First-principles data

Formula, Space group, System, Functional, Remark, Result, experimental value
FeGaAl, I4mm, under an applied pressure of 8 GPa, PBE0, -, calculated band gap Eg 1.8 eV, -
YGa2AlN4, C2/m, -, PET-OMat-S (machine-learned potential), -, min. optical phonon freq. at Γ (imag. as negative) 40.31 1/cm, -
UIr3B2, P6/mmm, +1.5% uniaxial strain along [0001], PET-OMat-S (machine-learned potential), -, V/N 14 A^3/atom, unstrained UIr3B2 (P6/mmm): volume = 13.24 Å³/atom (diffraction)
Ga5AlP2As4, Pmm2, +3.6% shear strain between [010] and [001], DFT (PBEsol), -, electron effective mass m* 0.07 mₑ, -
ZnTe, P6422, -3% biaxial strain in the (10-10) plane, GW (G0W0@HSE06), -, calculated band gap Eg 1.5 eV, unstrained ZnTe (F-43m): band gap = 2.39 eV (2 K)
ReCo3, P63/mmc, -, DFT (PBEsol), -, min. optical phonon freq. at Γ (imag. as negative) 121.1 1/cm, -
Mn2B, I4/mcm, "biaxial ε∥ = -1.5%, (001) plane", DFT (r2SCAN), -, calculated band gap Eg 0.0 eV, "unstrained Mn2B (phase not stated): band gap = 0 eV (a metal, no gap)"
Ba3HfMn2O9, P-3m1, shear strain of +3% between the [0001] and [11-20] directions, DFT (r2SCAN), -, ⟨dNN⟩ 2.101 Å; minimum distance from Ba to its nearest neighbors 2.720 Å; distance from barium to the furthest atom in its first coordination sphere 2.918 Å, -
CuAl2O4 spinel, -, -, HSE12, "doubtful: the run may have ended in a false, metastable or unconverged electronic or spin state", calculated band gap Eg 0.0 eV, -
Sc2O3, C2/m, shear strain of +2.4% between the [001] and [010] directions, PET-OMAD-S (machine-learned potential), -, strain energy Es 1.450 meV/atom; shear component of the stress tensor 1.640 GPa, -
PbZrO3, P21/m, "+2.4% uniaxial strain along [010], other dimensions held", hybrid DFT (HSE06), -, ⟨dNN⟩ 2.110 Å; minimum distance from Pb to its nearest neighbors 2.225 Å; distance from lead to the furthest atom in its first coordination sphere 2.350 Å, -
AlO, P41212, -, DFT (r2SCAN), -, directionally averaged hole effective mass (harmonic mean) 1.804 mₑ; Hill shear modulus 42.49 GPa; Hill Young's modulus EH 112.5 GPa; C11 123.9 GPa; C12 92.73 GPa, -
Al6N2P3As, P3m1, under an applied pressure of 4 GPa, DFT (r2SCAN), -, relative volume variation -3.547 %, -
Ni2Ge2TeSe, P21, -, hybrid DFT (HSE06), -, calculated band gap Eg 0.0 eV, -
MgPd2Ag, P4/mmm, -, AM05, -, C13 124.6 GPa; C33 150.3 GPa; C44 84.24 GPa; Poisson's ratio (Voigt–Reuss–Hill average) 0.348; longitudinal wave speed cL in a polycrystal 4.505 km s⁻¹; shear sound speed (polycrystalline) 2.177 km s⁻¹, -
SrNi2O6, P-31m, in the SrPt2O6 lattice, PET-OMat-S (machine-learned potential), -, Hill shear modulus 25.88 GPa; Hill Young's modulus EH 62.74 GPa; C11 63.22 GPa; C12 25.58 GPa; C13 20.59 GPa; C33 67.12 GPa, -
Cd2WVN4, P-6m2, -, PET-OMat-S (machine-learned potential), -, bulk modulus 195 GPa, -
BaSrLa2N2O2, R3m, R3m order with 10% unlike pairs, DFT (r2SCAN), -, V/N 19 A^3/atom, -
cubic ReO3, -, -, SG4, -, density of states within about 0.4 eV of the Fermi energy 0.223 states/eV per atom; Hill shear modulus 131.3 GPa; Hill Young's modulus EH 336.8 GPa; Poisson's ratio (Voigt–Reuss–Hill average) 0.282; longitudinal wave speed cL in a polycrystal 7.718 km s⁻¹; shear sound speed (polycrystalline) 4.249 km s⁻¹, "shear modulus = 125.76 GPa (cubic, 293 K, Hill average from single-crystal elastic constants, resonance), Poisson's ratio = 0.235 (cubic, 293 K, Hill average from single-crystal elastic constants, resonance)"
C10H18, P21/c, -, HSE06+D3, -, a 5.201 Å; b-axis length 10.31 Å; unit-cell edge length c 9.218 Å; calculated density 1.108 g/cc; ⟨dNN⟩ 1.096 Å; conventional unit-cell parameter β 123.0 deg, "a = 5.264 Å (100 K, synchrotron powder X-ray diffraction, on the paper's own axes)"
TiPtTe4, P2/m, -, r2SCAN+D3(BJ), -, density of states within about 0.2 eV of the Fermi energy 0.516 states/eV per atom, -
K3Na2AuO2Te, P-4m2, "biaxial ε∥ = +2%, (001) plane", DFT (LDA), -, calculated band gap Eg 1.4 eV, -
HfFe2, Fd-3m, -, HISS, -, calculated band gap Eg 0.0 eV, -
InAl3N3As, Cm, -, PET-OMat-S (machine-learned potential), -, bulk modulus 61 GPa, -
LiRuO3, R3c, -, DFT (r2SCAN), -, a 4.983 Å; unit-cell edge length c 13.22 Å; calculated density 5.465 g/cc; ⟨dNN⟩ 1.916 Å, -
LiZn2AlSe4, I-4, -, hybrid DFT (HSE06), -, electron effective mass m* 0.19 mₑ, -
MnP-type PdSi, Pnma, under an applied pressure of 3 GPa, PET-OMat-S (machine-learned potential), -, V/N 15 A^3/atom, PdSi (Pnma) at ambient pressure: volume = 14.65 Å³/atom (diffraction)
O, R-3m, under an applied pressure of 1.5 GPa, r2SCAN+D3(BJ), -, V/N 15 A^3/atom, -
LaZn3Al, I4mm, -, HLE17, -, density of states within about 0.2 eV of the Fermi energy 0.650 states/eV per atom, -
Sb2O5, Cmmm, -, WC, -, calculated band gap Eg 0.0 eV, Sb2O5 (phase not stated): band gap = 3.0 eV (anodic passive film on the metal)
WTiIr2O8, Cmm2, "biaxial ε∥ = -0.5%, (100) plane", DFT (LDA), -, V/N 10 A^3/atom, -
KLuS2, R-3m, -, CHGNet 0.3.0 (machine-learned potential), -, C44 17.92 GPa; Poisson's ratio (Voigt–Reuss–Hill average) 0.314; longitudinal wave speed cL in a polycrystal 3.682 km s⁻¹; shear sound speed (polycrystalline) 1.917 km s⁻¹; Debye temperature (elastic) 217.7 K, -